Calculated properties

| Formula | Symmetry | Case | Theory | Volume [Å³/atom] | measured |
|---|---|---|---|---|---|
| Zn2AlNO2 | Cmc21 | - | HSE06 | 11.4 | - |
| monoclinic Pd₂Cu₂Sn | C2/m, #12 | - | MS-B86bl | 14.6 | - |
| tetragonal RuCo₂NiAl₄ | P4/mmm, #123 | -1.2% (100) biaxial strain | PBEsol | 11.8 | - |
| tetragonal WCrS₆ | P4/nmm, #129 | - | PBEsol | 27.3 | - |
| Pb4SnS3Se2 | I4/mmm | -1% uniaxial strain along [110] | N12 | 26.7 | - |
| tetragonal KZn₄As₃ | P4/mmm, #123 | - | r²SCAN | 21.7 | - |
| L12 YPd₃ | Pm3̄m, #221 | - | r²SCAN | 17.2 | volume 16.83 Å³/atom (diffraction) |
| orthorhombic Ca₄AgTiN₂ | Amm2, #38 | - | r²SCAN | 21.8 | - |